{"formula": "kesterite CZTS", "case": "+1% strain applied along the [001] axis", "xc": "DFT (PBEsol)", "mean transverse strain ε_trans [%]": -0.391}
{"formula": "half-Heusler yttrium palladium bismuthide", "sg": "F-43m", "xc": "DFT (r2SCAN)", "polycrystalline shear modulus in the Voigt-Reuss-Hill approximation [GPa]": 42.13, "E_Hill [GPa]": 108.8, "c11 [GPa]": 139.5, "c12 [GPa]": 60.91, "c44 [GPa]": 44.12}
{"formula": "Al2SeS", "case": "sheet", "xc": "DFT (r2SCAN)", "electron affinity [eV]": 3.86}
{"formula": "intermetallic KEuPd5Cu5", "sg": "Cmm2", "xc": "PET-OMat-S (machine-learned potential)", "atomic volume [Å³/atom]": 17.4}
{"formula": "tungsten rhenium oxide (WReO6)", "sg": "Pmma", "case": "with the lattice vectors of WMoO6", "xc": "DFT (r2SCAN)", "calculated VBM–CBM gap [eV]": 0.00}
{"formula": "intermetallic RhCo2", "sg": "P-3m1", "case": "(0001)-plane biaxial strain: +2%", "xc": "DFT (PBE)", "density of states within about 0.2 eV of the Fermi energy [states/eV per atom]": 1.144, "spin polarization P close to the Fermi level [%]": -7.49, "largest atomic spin magnetic moment [μ_B]": 1.690}
{"formula": "RbGeBr2I", "sg": "P4/mmm", "xc": "hybrid DFT (HSE06)", "calculated min. direct gap [eV]": 0.783}
{"formula": "AlFeP2S6", "case": "2D form, uniaxial strain ε_xx = -2.4%, x ∥ shortest lattice vector", "xc": "DFT (PBEsol)", "ionization potential (IP) [eV]": 4.40}
{"formula": "Mg2SiGeN4", "sg": "Pc", "case": "(010)-plane biaxial strain: +1.5%", "xc": "DFT (PBEsol)", "distance from Mg to its farthest first-shell neighbor [Å]": 2.138, "out-of-plane strain ε_⊥ for the (010) orientation [%]": -1.071}
{"formula": "RhPtAl2", "sg": "P4/mmm", "xc": "DFT (r2SCAN)", "lowest Γ-point phonon frequency excluding acoustic modes (imaginary reported as negative) [cm^-1]": 105.6}
{"formula": "GeBi2SeTe3", "case": "2D form", "xc": "revPBE", "m_e* [m_0]": 0.10}
{"formula": "rubidium indium copper nitride (RbInCuN2)", "sg": "P-4m2", "xc": "PBE+D2", "density of states within about 0.2 eV of the Fermi energy [states/eV per atom]": 0.906, "largest atomic spin magnetic moment [μ_B]": 0.000}
{"formula": "tungsten ruthenium iridium oxide (WRuIr2O8)", "sg": "Cmmm", "case": "(010)-plane biaxial strain: -0.5%", "xc": "DFT (PBE)", "atomic volume [Å³/atom]": 11.1}
{"formula": "intermetallic Mn2FeNi", "sg": "P4/mmm", "xc": "optB88-vdW", "total magnetic moment per atom [μ_B/atom]": 1.90}
{"formula": "lithium formate monohydrate (LiCH3O3)", "xc": "PBE+D3(BJ)", "calculated VBM–CBM gap [eV]": 5.25}
{"formula": "CoSO4", "sg": "Cmcm", "case": "+2.4% biaxial strain in the (100) plane", "xc": "SevenNet-0 (machine-learned potential)", "atomic volume [Å³/atom]": 11.9, "experiment": "unstrained CoSO4 (Pnma): volume = 11.45 Å³/atom (diffraction)"}